Calculations on orthorhombic Au₃Hf [Pmmn] with r²SCAN yield a formation energy from the elements of -0.51 eV atom⁻¹.
With HSEsol, we obtain for hexagonal Sn₃Hf₅ [P6₃/mcm] a formation energy from the elements of -0.52 eV atom⁻¹.
Calculations on monoclinic BGSe [Pc] with RPBE yield a formation energy from the elements of -0.85 eV atom⁻¹.
Calculations on L12-ordered Pt₃Cr with PBE+D3 yield a formation energy from the elements of -0.24 eV atom⁻¹.
Calculations on monoclinic SnGeS₃ [P2₁/c] with r2SCAN0 yield a formation energy from the elements of -0.46 eV atom⁻¹.
Calculations on rhombohedral Ce₁₅B₈N₂₅ [R3̄c] with GGA-PBEsol yield a formation energy from the elements of -1.50 eV atom⁻¹.
Calculations on tetragonal SnFeRh₂ [I4/mmm] with r2SCANh yield a formation energy from the elements of -0.53 eV atom⁻¹.
Calculations on cubic trimolybdenum heptaantimonide [Im3̄m] with r²SCAN yield a formation energy from the elements of 0.01 eV atom⁻¹.
With rev-vdW-DF2, we obtain for C15 GdFe2 [Fd-3m] a formation energy from the elements of -0.09 eV atom⁻¹. Experiment gives GdFe2 (Fd-3m) a formation enthalpy of -34.79 kJ/mol (298 K, solution calorimetry in molten Al).
With LAK, we obtain for K2Mn(SO4)2·2H2O [P-1] a formation energy from the elements of -1.69 eV atom⁻¹. In the lab, K2Mn(SO4)2(H2O)2 (phase not stated) shows a formation enthalpy of -743.7 kcal/mol (298 K).
With MS2, we obtain for pyrite-type platinum diarsenide a formation energy from the elements of -0.58 eV atom⁻¹. Measurements on it find a formation enthalpy of -175.7 kJ/mol (powder, 298 K, torsion effusion decomposition pressures).
With optB86b-vdW, we obtain for rhombohedral CsGeBr3 [R3m] a formation energy from the elements of -1.17 eV atom⁻¹.
With PET-MAD (a learned potential that was trained on r2SCAN), at its own relaxed structure and not DFT's, we obtain for α-trilithium nitride a formation energy from the elements of -0.45 eV atom⁻¹. As measured, it has a formation enthalpy of -164.6 kJ/mol, or -0.4265 eV/atom (298 K).
Calculations on ulexite (NaCaB₅O₆(OH)₆·5H₂O) with r2SCANh yield a formation energy from the elements of -1.75 eV atom⁻¹.
Calculations on tetragonal bismuthyl chloride with GGA-PBEsol yield a formation energy from the elements of -1.33 eV atom⁻¹. As measured, it has a formation enthalpy of -87.3 kcal/mol, or -1.26 eV/atom (298 K).
With BLYP, we obtain for K2CrO4 [Pnma] (remark: it relaxed far from the starting structure) a formation energy from the elements of -2.18 eV atom⁻¹. Experimentally, K2CrO4 (Pnma) has a formation enthalpy of -1403.7 kJ/mol (298 K).
Calculations on hexagonal yttrium indate [P6₃cm] with HSE06+D3 yield a formation energy from the elements of -2.76 eV atom⁻¹.
Calculations on ε-cobalt monosilicide with PET-OMATPES (a learned potential that was trained on r2SCAN), at its own relaxed structure and not DFT's yield a formation energy from the elements of -0.49 eV atom⁻¹. Experimentally, it has a formation enthalpy of -24 kcal/mol, or -0.52 eV/atom (FeSi type).
With r²SCAN, we obtain for trigonal Cd₂SrSb₂ [P3̄m1] a formation energy from the elements of -0.65 eV atom⁻¹.
Calculations on Gd2O3 [Ia-3] with vdW-DF3-opt2 yield a formation energy from the elements of -3.68 eV atom⁻¹. In experiments on it, the formation enthalpy is -1820 kJ/mol.
Calculations on red bronze Mo₃KO₉ [C2/m] with HSE yield a formation energy from the elements of -1.96 eV atom⁻¹.
With BEEF-vdW, with its ensemble's spread, we obtain for tetragonal iron trigallide [P4₂/mnm] a formation energy from the elements of -0.17 eV atom⁻¹. Experiment gives FeGa3 (P42/mnm) a formation enthalpy of -99.2 kJ/mol (powder, 298 K, direct synthesis calorimetry).
Calculations on orthorhombic Sr₂Si₅N₈ [Pmn2₁] with HSEsol yield a formation energy from the elements of -1.39 eV atom⁻¹.
With r2SCAN, corrected for spin-orbit coupling, we obtain for orthorhombic Sn₃HgCs₂S₈ [P2₁2₁2₁] a formation energy from the elements of -0.74 eV atom⁻¹.